Simulation summary

GFN1-xTB (tight binding) predicts that 1T-NbSe2 (P-3m1) has a N(E) within ~0.2 eV of EF of 1.212 states/eV per atom, a mean Fermi speed of 2.055 10⁵ m/s, an arithmetic mean of the Voigt and Reuss shear moduli of 28.85 GPa, an E_Hill of 76.31 GPa, a single-crystal elastic constant C11 of 98.59 GPa and a single-crystal elastic constant C12 of 33.79 GPa. r2SCAN+rVV10 gives TaSn3Se8 (P3m1, #156) a volumetric mass density of 6.343 g/cm^3, a mean NN distance of 2.682 Å, a cell parameter a of 3.750 Å, a c lattice constant of 25.13 Å and a mean Ta-site bond distance (CN = 6) of 2.647 Å. When ZrNi2 (Fd-3m) is measured, the volume is 13.84 Å³/atom (diffraction). GGA-PBEsol gives ZrNi2 (Fd-3m, #227) a volume per atom of 14 Å³ per atom. rVV10 gives C6H5FN2 (P-1, #2) (at 4.5 GPa) a volume per atom of 8 Å³ per atom. Experiment gives unstrained CO (solid, P213) a density of 1.05 g/cm³ (corrected to 0 K). HSE06+D3 gives alpha-carbon monoxide (-1.2% uniaxial strain along [001]) (remark: doubtful: the cell may not be fully relaxed) a volumetric mass density of 1.030 g/cm^3. r2SCAN meta-GGA predicts that Pt2CoNiAl6 (Pm, #6) has a cell parameter a of 5.055 Å, a lattice constant b of 4.096 Å, a c lattice constant of 7.102 Å, a volumetric mass density of 7.563 g/cm^3, a mean NN distance of 2.438 Å and an angle between the a and c axes of the conventional cell of 90.11 °. DFT-LDA gives calcite-type iron borate a net magnetization of 0.0 Bohr magnetons per atom. HSE06 hybrid DFT predicts that SrGeP2O8 (C2/m, #12) has a strong-absorption onset (α = 10 μm⁻¹) of 7.615 eV, a reflectance R at λ = 589 nm of 5.853 %, a 589 nm refractive index of 1.638, an optical extinction coefficient at a wavelength of 589 nm of 0.000, a 193 nm refractive index of 1.802 and an optical extinction coefficient at a wavelength of 193 nm of 0.000. r2SCAN meta-GGA predicts that CdSn2Se2Te (I4/mmm, #139) (remark: doubtful: it includes the strain energy of another functional's geometry) has an E_f of -0.4 eV per atom. HSE06+BSE predicts that nitrogen (Immm, #71) (at 4.5 GPa) has a median photon energy of the optical transitions of 12.90 eV. GGA-PBEsol predicts that SrLuCuS2Se (Cmcm, #63) has a hole effective mass (harmonic mean over directions) of 0.503 m₀. GGA-PBEsol gives hafnium germanate (P2_1/c, #14) a hole effective mass (harmonic mean over directions) of 1.804 m₀. r2SCAN meta-GGA predicts that Na2AgTlF6 (R3, #146) (-3% biaxial strain in the (11-20) plane, other dimensions held) has a strain energy of 9.708 meV/atom and an average of the two in-plane principal stresses (tension taken as positive) of -3.178 GPa. GGA-PBEsol predicts that Ni2CuIn2 (P3m1, #156) has a N(E) within ~0.2 eV of EF of 0.576 states/eV per atom, an arithmetic mean of the Voigt and Reuss shear moduli of 38.69 GPa, an E_Hill of 105.0 GPa, a single-crystal elastic constant C11 of 184.7 GPa, a single-crystal elastic constant C12 of 114.0 GPa and a single-crystal elastic constant C13 of 66.77 GPa. GGA-PBEsol gives Pb3CdSnS5 (R3m, #160) (remark: doubtful: the gap is so narrow that the bands may be inverted) an average electron effective mass of 0.14 m₀. r2SCAN meta-GGA gives CuTaVO6 (P-1) (P-1 order with 33% unlike pairs) (remark: not the ground state) a volumetric mass density of 6.165 g/cm^3, a mean NN distance of 1.802 Å, a cell parameter a of 5.188 Å, a lattice constant b of 6.538 Å and a c lattice constant of 7.126 Å. As measured, C7H5Br2NO2 (P-1) has a volume of 12.35 Å³/atom (293 K, diffraction). r2SCAN+D3(BJ) gives C7H5Br2NO2 (P-1, #2) a volume per atom of 12 Å³ per atom. r2SCAN+D3(BJ) predicts that C50H60N4S2 (P-1) has a maximum distance from N to its first-shell neighbors of 1.160 Å. Experimentally, TiO2 (rutile, P42/mnm) has a bulk modulus of 203 GPa (powder, isothermal, K' assumed 4, cubic anvil press XRD). Buckingham (force field) predicts that fluorite titanium dioxide (Fm-3m, #225) has a bulk modulus B0 of 269 GPa. AM05 predicts that TcCuF6 (R-3, #148) (+1.5% biaxial strain in the (0001) plane, other dimensions held) (remark: doubtful: the average over energy may be far from the value at the Fermi level itself, and can even change the other way) has a N(E) within ~0.2 eV of EF of 1.544 states/eV per atom. SevenNet-l3i5 (machine-learned potential) predicts that Zr2CoPd3Ge3 (Amm2) (remark: doubtful: it relaxed to a cell whose proportions differ from the given one's by over 8%) has a volume per atom of 16 Å³ per atom. GGA-PBEsol predicts that Cu2SnSTe2 (P3m1, #156) has an E_f of -0.1 eV per atom. MEAM (force field) gives MnCo6 (C2/m, #12) a bulk modulus B0 of 191 GPa. GGA-PBEsol gives TiPtIn (P6_3/mmc, #194) a volume per atom of 17 Å³ per atom.